Compound & Space group & measured & Theory & Average volume per atom [A^3/atom] \\
\hline
rhombohedral TaNb$_{2}$Ag$_{6}$ & R$\bar{3}$m & - & r2SCAN+D3(BJ)+SOC & 16.8 \\
orthorhombic Nb$_{2}$CN & Imm2 & - & MACE-MPA-0 (machine-learned potential) & 11.3 \\
NaZn2GaO4 & I-42m & - & PBEsol & 12.3 \\
hexagonal NbAu$_{2}$ & P6/mmm & volume 16.89 Å³/atom (diffraction) & PBEsol & 16.8 \\